Simulation summary

When akimotoite (magnesium metasilicate) (space group R-3) is calculated with PET-OMat-S (machine-learned potential), the minimum optical phonon frequency ω_min at the Γ point (imaginary modes negative) is 266.5 cm-1. We ran GLLB-SC on chalcopyrite magnesium silicon nitride (space group I-42d) and found that its calculated direct band gap is 6.622 eV. Experimentally, MgSiN2 (Pna21) has a smallest direct gap of 6.35 eV (film, optical transmittance). We ran PET-OMat-S (machine-learned potential) on CoNiSb6 (space group C2/m) (-2% biaxial strain in the (001) plane) and found that its atomic volume is 23.5 Å3/atom. When CaPt2Cd (space group Fm-3m) is calculated with PBEsol, the calculated E_g is 0.00 eV. When Ga2Sb2Se3Te3 (space group C2/m) is calculated with MACE-MPA-0 (machine-learned potential), the formation energy from the elements is -0.23 eV atom⁻¹. When NaScZn4N4 (space group P2/m) is calculated with LDA, the formation energy from the elements is -0.76 eV atom⁻¹. We ran AM05 on Hf2SnSiO8 (space group I-4m2) (remark: doubtful) and found that its orientationally averaged effective hole mass (harmonic average) is 3.569 m_0. We ran r²SCAN on In2SiF6 (space group Fm-3m) and found that its atomic volume is 16.7 Å3/atom. We ran HSE06@PBE on cubic lanthanum oxide and found that its calculated direct band gap is 5.304 eV. Experiment gives La2O3 (C-form, Ia-3) an optical gap of 5.6 eV (film, onset of strong absorption, UV absorption edge). We ran PBEsol on lithium aluminum disulfide (LiAlS2) (space group Pmmm) and found that its atomic volume is 21.0 Å3/atom. When SnGeTe2 (space group Pm) is calculated with PBEsol (remark: doubtful), the Voigt–Reuss–Hill shear modulus is 25.49 GPa, the Young's modulus (Voigt–Reuss–Hill average) is 62.05 GPa, the VRH Poisson's ratio is 0.217, the longitudinal sound speed in the polycrystalline material is 3.328 km/s, the aggregate shear-wave velocity V_S is 2.000 km/s and the elastic Debye temperature θ_D is 214.1 K. When SnSiC2 (space group R3m) is calculated with LDA, the C33 is 406.4 GPa and the C44 is 105.2 GPa. We ran HSE06 on Sn3S2Se4 (space group P-3m1) (P-3m1 order with 17% unlike pairs) and found that its calculated E_g is 1.39 eV. We ran r²SCAN on CsKMgS2 (space group P-4m2) and found that its minimum optical phonon frequency ω_min at the Γ point (imaginary modes negative) is 34.37 cm-1. We ran PET-OMat-S+D3(BJ) (machine-learned potential) on WMoSe4 (space group P-6m2) (+0.5% biaxial strain in the (0001) plane) and found that its energy difference ΔE with respect to the unstrained lattice is 0.650 meV per atom and its mean in-plane stress (negative in compression) is 1.052 GPa. We ran PBEsol on CsRbIn2Cl6 (space group F-43m) and found that its formation energy from the elements is -1.49 eV atom⁻¹. When Pb4S3Se (space group R-3m) (-0.8% uniaxial strain along [0001]) is calculated with PBE (remark: without LO-TO splitting), the highest-frequency Γ mode without LO–TO splitting is 222 cm-1. We ran PBE+D3(BJ) on W2MoReSe8 (space group Pm) and found that its atomic volume is 20.3 Å3/atom. When CoPdCu (space group P3m1) is calculated with r²SCAN (remark: doubtful: it includes the strain energy of another functional's geometry), the formation energy from the elements is 0.08 eV atom⁻¹. We ran PBE on wurtzite gallium arsenide (space group P6_3mc) (+4.5% shear strain between [11-20] and [1-100]) and found that its calculated E_g is 0.35 eV. In the lab, unstrained GaAs (phase not stated) shows a band gap of 1.4 eV (direct, absorption edge). When zinc blende mercury selenide (space group F-43m) is calculated with PBEsol, the atomic volume is 29.0 Å3/atom. Experiment gives HgSe (F-43m) a volume of 28.15 Å³/atom (diffraction). When 1T-hafnium diselenide (space group P-3m1) (-0.5% biaxial strain in the (0001) plane) is calculated with LDA (remark: without LO-TO splitting), the highest-frequency Γ mode without LO–TO splitting is 222 cm-1. When Ga2PAs (space group P3m1) (P3m1 order with 17% unlike pairs) is calculated with PBEsol, the energy measured from that of the P3m1 ordering with an unlike-pair fraction of 33% is -0.101 meV per atom. We ran PBEsol on InAl3O6 (space group Cm) (remark: doubtful) and found that its orientationally averaged effective hole mass (harmonic average) is 2.198 m_0. We ran SevenNet-0 (machine-learned potential) on Mg5Cd2O7 (space group I4/mmm) and found that its Voigt–Reuss–Hill shear modulus is 63.75 GPa, its Young's modulus (Voigt–Reuss–Hill average) is 168.1 GPa, its C11 is 259.6 GPa, its C12 is 104.9 GPa, its C13 is 113.5 GPa and its C33 is 210.3 GPa. We ran PBE on Cs2BrI (space group P4/mmm) (remark: without LO-TO splitting) and found that its highest-frequency Γ mode without LO–TO splitting is 73 cm-1. When Si4GeC3 (space group P-43m) (-1% biaxial strain in the (110) plane) is calculated with PBE (remark: doubtful), the DOS within ~0.2 eV of E_F is 0.116 states/eV per atom. We ran PBE+U on VB2O4F (space group P3_2) and found that its formation energy from the elements is -2.75 eV atom⁻¹. We ran RPBE on Ni2Pt2GeSi3 (space group Pm) (-1.6% uniaxial strain along [010]) and found that its energy difference ΔE with respect to the unstrained lattice is 1.281 meV per atom and its longitudinal stress in uniaxial tension (+) or compression (−) is -1.892 GPa. We ran GW (G0W0@PBE) on InScN2 (space group P-4m2) and found that its calculated direct band gap is 2.750 eV. We ran PET-MAD-S 1.6 (machine-learned potential) on CuO (space group F-43m) and found that its Voigt–Reuss–Hill shear modulus is 16.59 GPa, its Young's modulus (Voigt–Reuss–Hill average) is 48.21 GPa, its C11 is 174.8 GPa, its C12 is 167.3 GPa, its C44 is 39.13 GPa and its VRH Poisson's ratio is 0.453. Measurements on CuO (C2/c) find a shear modulus of 47 GPa (polycrystal, measured elastic data extrapolated to full density), a Young's modulus of 125 GPa (polycrystal, measured elastic data extrapolated to full density) and a Poisson's ratio of 0.31 (polycrystal, measured elastic data extrapolated to full density). We ran r²SCAN on gamma′-AlNi3 (space group Pm-3m) and found that its atomic volume is 11.0 Å3/atom.